Crystal	Space group	System	Functional	Remark	Result	measured
Al2GaBAs4	No. 25	-	r2SCAN+rVV10	-	volume per atom 20.3 Å3/atom	-
Ca2PbCl6	No. 12	-	revTPSS	doubtful: it includes the strain energy of another functional's geometry	formation enthalpy -2.02 eV atom⁻¹	-
KRb2YI6	R-3	-	LAK	-	volume per atom 48.9 Å3/atom	-
CoAuIn4	P4/mmm	-	PET-OMat-S (machine-learned potential)	-	compression modulus 73 GPa	-
SrAl2C2	No. 164	-	LAK	-	harmonic average of the effective mass of holes over crystal directions 0.470 m0	-
W3Mo3Al2	R32	-	SCAN	-	calculated electronic band gap 0.00 eV	-
BaCdO2	No. 166	-	r2SCAN	-	harmonic average of the effective mass of holes over crystal directions 0.931 m0	-
Zr2Nb2CN	No. 156	on the lattice of Ta2Nb2CN	PBEsol	without LO-TO splitting	top zone-centre optical mode 645 cm⁻¹	-
Zn5AuCu2	No. 139	-	HSE12s	-	electronic density of states near the Fermi level (within about 0.2 eV) 0.224 states/eV per atom	-
Ba4ClF7	No. 6	-	BLYP+D3	-	formation enthalpy -4.05 eV atom⁻¹	-
Sn5GeSiC	Pm	-	optB86b-vdW	-	electronic density of states near the Fermi level (within about 0.4 eV) 0.281 states/eV per atom	-
CrMn2Ni	P4/mmm	-	MEAM (force field)	-	C11 153.2 GPa; C12 167.5 GPa; C13 142.9 GPa; C33 177.5 GPa; C44 88.28 GPa	-
Ba2AgAuSb2	Pc	-	SevenNet-0 (machine-learned potential)	-	frequency of the lowest Γ-point optical mode (negative values denote imaginary frequencies) 28.97 cm⁻¹	-
zinc-blende gallium phosphide	No. 216	-	AFQMC	-	crystal binding energy relative to isolated atoms 3.766 eV atom⁻¹	cohesive energy = 3.51 eV per atom (zincblende)
La3YS6	No. 156	-1.5% biaxial strain in the (11-20) plane	r2SCAN	-	volume per atom 25.7 Å3/atom	-
PbHg2ZnS4	R3m	-	PBEsol+D3(BJ)	-	formation enthalpy -0.43 eV atom⁻¹	-
NaGaSi	No. 194	-	PET-MAD-S 1.6 (machine-learned potential)	-	VRH shear modulus G 28.38 GPa; Hill-averaged Young's modulus 69.19 GPa; C11 146.0 GPa; C12 44.67 GPa; C13 4.34 GPa; C33 45.50 GPa	-
NiAu2CuSn2	No. 71	-	PBEsol	-	electronic density of states near the Fermi level (within about 0.2 eV) 0.431 states/eV per atom	-
TaNi	No. 129	-	PBEsol	-	frequency of the lowest Γ-point optical mode (negative values denote imaginary frequencies) 141.0 cm⁻¹	-
BaCu4As2	Cmmm	+2.4% biaxial strain in the (100) plane, other dimensions held	r2SCAN	-	electronic density of states near the Fermi level (within about 0.2 eV) 0.360 states/eV per atom; average of the two in-plane principal stresses (tension taken as positive) 3.458 GPa	-
BaZn	No. 123	on the lattice of BaMg	r2SCAN	-	intrinsic resistivity at 300 K 54.4 μΩ-cm	-
AgZn2Ga	R3m	+1.12% shear strain between [1-100] and [11-20]	r2SCAN	-	mean nearest-neighbour distance 2.719 angstrom; min. Ag–1NN distance 2.727 angstrom; maximum first-shell Ag–neighbour separation r_max 2.933 angstrom	-
Sr2PdSe	No. 166	-	PBEsol	-	volume per atom 29.4 Å3/atom	-
RaSrPd2O6	No. 156	-	r2SCAN	-	maximum phonon frequency at Γ (simulation cell) 617.0 cm⁻¹	-
FeNbF6	No. 225	-0.5% biaxial strain in the (001) plane	PBEsol	-	magnetization M 0.38 μ_B/atom	-
Ca3SnPb2Te6	No. 12	-	r2SCAN-L	-	electron band mass 0.16 m0	-
VO	P4/nmm	-	LDA	-	electronic density of states near the Fermi level (within about 0.2 eV) 0.770 states/eV per atom; average Fermi velocity 3.406 10⁵ m/s	-
MnCo2Al	No. 225	-1.2% biaxial strain in the (111) plane	r2SCAN+rVV10	-	electronic density of states near the Fermi level (within about 0.2 eV) 0.511 states/eV per atom; average Fermi velocity 1.901 10⁵ m/s; spin polarisation of the electronic states near the Fermi level 44.40 %; largest local spin magnetic moment μ_spin 2.851 Bohr magnetons; E_strain 4.928 meV per atom; average of the two in-plane principal stresses (tension taken as positive) -6.150 GPa	-
In2B2AsSb3	P-4m2	-	HSE06	-	C44 47.08 GPa; ν (Hill average) 0.257; Vickers hardness (empirical model) 6.242 GPa; polycrystalline longitudinal elastic wave velocity vl 4.611 km s⁻¹; transverse sound velocity vt of the polycrystalline aggregate 2.637 km s⁻¹; Debye temperature (elastic) 301.8 K	-
CV2	No. 164	+1.2% uniaxial strain along [11-20]	r2SCAN	-	volume per atom 10.7 Å3/atom	unstrained CV2 (Pbcn): volume = 10.99 Å³/atom (diffraction)
Hg4S3Se	No. 25	-	mBEEF	doubtful: it includes the strain energy of another functional's geometry	formation enthalpy -0.17 eV atom⁻¹	-
Ba2CuAuO4	P4/mmm	-1% biaxial strain in the (100) plane	HSE06	without LO-TO splitting	top zone-centre optical mode 632 cm⁻¹	-